Simulation summary

formula	space group	case	functional	remark	result	experiment
TaFe$_6$Zn	P4/mmm, tetragonal	-	PET-OMat-S (machine-learned potential)	-	elastic constant C$_{11}$ 154.8 GPa; elastic constant C$_{12}$ 197.7 GPa; elastic constant C$_{13}$ 125.2 GPa; elastic constant C$_{33}$ 202.1 GPa; elastic constant C$_{44}$ 66.42 GPa	-
beta-manganese dioxide	-	+1.5% (001) biaxial strain	TASK	-	largest local spin magnetic moment μ$_{spin}$ 2.969 Bohr magnetons	unstrained MnO2 (P42/mnm): ordered moment 2.34 μB (for Mn)
Zn$_4$Sn$_2$SeTe$_5$	P3m1, trigonal	-	DFT-PBEsol	-	DOS within ~0.4 eV of E$_F$ 0.250 states/eV per atom	-
KGaBr6	P1	-	EV93	doubtful	directionally averaged hole effective mass (harmonic mean) 3.305 mₑ	-
FeNi$_4$	I4/m, tetragonal	-	DFT-r2SCAN	-	minimum optical phonon frequency ω$_{min}$ at the Γ point (imaginary modes negative) 184.1 cm-1	-
FeRu2Rh	I-4m2	-	SevenNet-l3i5 (machine-learned potential)	not the ground state; without LO-TO splitting	highest Γ-point phonon frequency 222 cm-1	-
Ni$_2$Ag$_2$In$_5$Bi	P3m1, trigonal	under an applied pressure of 1.5 GPa	DFT (LDA)	-	DOS within ~0.2 eV of E$_F$ 0.456 states/eV per atom	-
CuGa2Te4	Aem2	-	DFT-r2SCAN	-	mean atomic volume 29.4 Å³/atom	-
IrCo$_6$Pt$_5$	Cmmm, orthorhombic	-	DFT-PBEsol	-	DOS within ~0.4 eV of E$_F$ 1.287 states/eV per atom; spin polarization around the Fermi energy -34.17 %; largest local spin magnetic moment μ$_{spin}$ 1.826 Bohr magnetons	-
TiCu$_2$Al	P4/mmm, tetragonal	P4/mmm ordering, 33% unlike pairs	RPA@PBEsol	doubtful: it includes the strain energy of another functional's geometry	total energy with respect to the Fm$\bar{3}$m-ordered phase 114.0 meV per atom	-
Ni$_2$SnSb	P$\bar{6}$m2, hexagonal	-	PET-OMat-S (machine-learned potential)	without LO-TO splitting	highest Γ-point phonon frequency 269 cm-1	-
Sr$_2$Pt$_4$Si$_3$	I$\bar{4}$m2, tetragonal	-	PET-OMat-S (machine-learned potential)	without LO-TO splitting	highest Γ-point phonon frequency 379 cm-1	-
RhPdBi	P4/nmm, tetragonal	-	DFT-HSE06	-	mean atomic volume 18.6 Å³/atom	-
CsAuO	Cmcm	-	DFT-PBEsol	doubtful: two programs disagree under PBEsol	electron effective mass 1.04 mₑ	-
La$_3$Cu$_2$Zn$_4$	C2/m, monoclinic	-	rev-vdW-DF2	doubtful: it includes the strain energy of another functional's geometry	ΔE$_f$ -0.32 eV per atom	-
Tl$_2$VI$_5$Br	I4mm, tetragonal	-	DFT (LDA)	doubtful: it includes the strain energy of another functional's geometry	ΔE$_f$ -0.93 eV per atom	-
YSc$_2$Pd$_3$	P4/mmm, tetragonal	under biaxial strain of +1.6% in the (001) plane, other dimensions fixed	DFT-r2SCAN	-	DOS within ~0.2 eV of E$_F$ 0.618 states/eV per atom; half-trace of the in-plane stress tensor (compression negative) 3.776 GPa	-
NaO$_2$Cl	Cmcm, orthorhombic	-	DFT-PBEsol	-	ΔE$_f$ -0.71 eV per atom	NaO2Cl (C2/c): formation enthalpy -72.65 kcal/mol (298 K)
V$_4$WCr$_3$N$_4$	Amm2, orthorhombic	-	DFT-HSE06	-	DOS within ~0.4 eV of E$_F$ 0.340 states/eV per atom	-
Cu$_3$AgPb$_2$S$_4$Se$_2$	P1, triclinic	-	DFT-PBEsol	-	DOS within ~0.4 eV of E$_F$ 0.625 states/eV per atom	-
PbLaPSe	R3m, rhombohedral	-	DFT-PBEsol	-	directionally averaged hole effective mass (harmonic mean) 0.239 mₑ; VRH shear modulus G 30.36 GPa; VRH-averaged elastic modulus E 76.93 GPa; elastic constant C$_{11}$ 97.93 GPa; elastic constant C$_{12}$ 29.29 GPa	-
TiScBr$_6$	R$\bar{3}$, rhombohedral	-	DFT-PBEsol	-	bulk modulus B$_0$ 26 GPa	-
CaTiCl6	R-3	-	SevenNet-l3i5 (machine-learned potential)	without LO-TO splitting	highest Γ-point phonon frequency 319 cm-1	-
RuGe2	I4/mcm	-	DFT-HSE06	-	calculated band gap E$_g$ 0.00 eV	-
KCN	R3m	-	TM	-	electron effective mass 0.89 mₑ	-
rubidium fluoride	R3m, rhombohedral	-	DFT-r2SCAN	doubtful	directionally averaged hole effective mass (harmonic mean) 3.678 mₑ	-
Ge2Si3	Imma	+2% biaxial strain in the (010) plane	DFT-PBEsol	-	E$_{strain}$ 9.477 meV per atom; half-trace of the in-plane stress tensor (compression negative) 3.595 GPa	-
ZrMnZn$_3$Hg	R3m, rhombohedral	uniaxially strained by +2.4% along [0001]	WC	-	DOS within ~0.2 eV of E$_F$ 0.485 states/eV per atom; spin polarization around the Fermi energy -31.65 %; largest local spin magnetic moment μ$_{spin}$ 2.554 Bohr magnetons	-
CaZnO$_2$	Pmmn, orthorhombic	-	DFT-PBEsol	-	mean atomic volume 11.6 Å³/atom	-
LaNa$_3$S$_3$	R$\bar{3}$, rhombohedral	-	DFT-r2SCAN	-	ρ 2.812 g/cm³; average nearest-neighbor distance 2.736 Å; cell length a 7.770 Å; c lattice constant 20.60 Å; average distance from the S site to its 6 nearest neighbors 2.829 Å	-
Pb4Se3Te	P4mm	-	DFT-HSE06	-	calculated band gap E$_g$ 0.56 eV	-
SiSn	P6$_3$mc, hexagonal	under biaxial strain of +3% in the (0001) plane, other dimensions fixed	DFT-PBEsol	without LO-TO splitting	highest Γ-point phonon frequency 322 cm-1	-